At the OFR2 level, MgZn₂Al₃ (space group #65) shows a computed bandgap of 0.00 eV. According to DFT-PBEsol, RbSbO₂ (space group #15) has an ε_s of 10.0. According to DFT-PBEsol, IrNiSi₂ (space group #31) has a formation energy of -0.68 eV per atom. According to MS2, PtN₂O₂ (space group #166) (2 GPa) has a computed minimum vertical band gap of 2.710 eV. According to r2SCAN+rVV10, ordered NbRhSb₀.₂₅P₀.₇₅ (space group #215) has a DOS near E_F (about ±0.4 eV) of 0.819 states/eV per atom. At the BLYP+D3(BJ) level, Rb₂PI₅ (space group #107) (remark: doubtful) shows a harmonic mean of the directional hole effective masses of 1.014 m_e. According to HISS, LuTa₂Ru₃ (space group #123) has a computed bandgap of 0.00 eV. At the DFT-PBEsol level, ZrAgCu (space group #107) shows an elastic stiffness constant C13 of 117.6 GPa, an elastic stiffness constant C33 of 188.5 GPa, an elastic stiffness constant C44 of 58.29 GPa, an intraband plasma frequency ω_p (isotropic average) of 2.688 eV, a free-carrier plasma energy in the ab plane of 3.035 eV and a c-axis unscreened plasma energy of 1.804 eV. According to DFT-HSE06, InBiS₂ (space group #13) has a DOS near E_F (about ±0.2 eV) of 0.093 states/eV per atom. When CuI (F-43m) is measured, the volume is 29.08 Å³/atom (diffraction). According to SOGGA, γ-CuI (space group #216) has an average volume per atom of 25.8 Å³/atom. According to vdW-DF3-opt2, Mg₂CuSn (space group #123) has an average volume per atom of 19.4 Å³/atom. According to vdW-DF2, TiRuRhGe (space group #216) has a computed bandgap of 0.00 eV. According to DFT-r2SCAN, LuCoPO (space group #129) ((001)-plane biaxial strain: +0.75%) has a lattice strain Δd/d_0 of the (001) planes of -0.723 %. At the PET-OMat-S (machine-learned potential) level, ordered Hf₀.₅Zr₁.₅Pd (space group #99) shows a lowest q = 0 optical phonon frequency ν_opt (minus sign if imaginary) of 64.36 cm⁻¹. At the DFT-HSE06 level, In₄Ga₂P₃As₃ (space group #156) (1 GPa) shows a computed bandgap of 0.84 eV. According to r2SCAN+D3(BJ), Na₂PtI₆ (space group #148) (+3% uniaxial strain parallel to [112̄0]) has a c-axis lattice parameter of 18.86 Å, a density ρ of 5.241 g/cm³, a mean distance to the closest neighbouring atom of 2.805 Å, a min. Na–1NN distance of 3.164 Å, a maximum distance from Na to its first-shell neighbors of 3.250 Å and an average lateral strain of -0.915 %.